According to GGA-PBEsol, Hf substituting for Nb in C14 Laves phase NbFe2 (space group P63/mmc) (25% Hf) (remark: doubtful) has an a of 4.718 Å, a unit-cell parameter c of 7.790 Å, an average of the 16 shortest interatomic distances from the doping site of 2.814 Å and a relative change in volume per atom of 1.521 %.

At the LDA level, a zinc-on-gallium substitution (next to 2 As and 2 P) in As1 Ga4 P3 (space group P$\bar{4}$m2) (1 out of 16) shows an a of 3.836 Å, a unit-cell parameter c of 10.96 Å, an average of the 4 shortest interatomic distances from the doping site of 2.356 Å and a relative change in volume per atom of -0.284 %.

According to LDA, ilmenite-type MgGeO$_{3}$ (space group R$\bar{3}$) has an a of 4.922 Å, a unit-cell parameter c of 13.62 Å, a theoretical density of 5.054 g/cm3, an average nearest-neighbor distance of 1.891 Å and a minimum distance between any two atoms of 1.864 Å. When MgGeO3 (R-3) is measured, a = 4.937, c = 13.741 Å (298 K, X-ray powder diffraction) and the density is 4.97 g/cm³ (ilmenite).

According to r²SCAN, a chlorine-on-selenium substitution in In1 Mo3 Se3 (space group P6$_{3}$/m) (x_Cl = 16.7%) has an a of 9.030 Å, a unit-cell parameter c of 4.487 Å, an average of the 4 shortest interatomic distances from the doping site of 2.650 Å and a relative change in volume per atom of -0.089 %.

According to r²SCAN, a gallium-on-zinc substitution in Cu1 O2 Zn1 (space group P3m1) (x_Ga = 11.1%) has an a of 3.201 Å, a unit-cell parameter c of 5.252 Å, an average of the 4 shortest interatomic distances from the doping site of 1.865 Å and a relative change in volume per atom of 0.400 %.

According to PBE+D3(BJ), As1 Br1 W1 (space group Pm) has an a of 6.034 Å, a cell length b of 3.258 Å, a unit-cell parameter c of 12.39 Å, a theoretical density of 9.241 g/cm3, an average nearest-neighbor distance of 2.585 Å and a ∠(a, c) of the conventional cell of 91.64 degrees.

According to PBE+D3(BJ), a lead-on-gallium substitution in beta-GaS (+1% (0001) epitaxial strain, dopant fraction 1/16) has an a of 3.642 Å, a unit-cell parameter c of 15.54 Å, an average of the 4 shortest interatomic distances from the doping site of 2.668 Å and a relative change in volume per atom of 0.903 %.

According to GGA-PBE, an arsenic-on-silicon substitution (site 1 of 3) in Ge1 Pt4 Si3 (space group Pm) (x_As = 8.33%) has an a of 5.723 Å, a cell length b of 3.672 Å, a unit-cell parameter c of 6.064 Å, an average of the 8 shortest interatomic distances from the doping site of 2.745 Å and a relative change in volume per atom of 1.125 %.